scandium phosphate (ScPO4) (space group I-4, No. 82), (100) facet, d_slab = 5.7 Å by PBE0 => theoretical E_gap 7.34 eV [experimental value: bulk ScPO4 (I41/amd): band gap = 7.2 eV]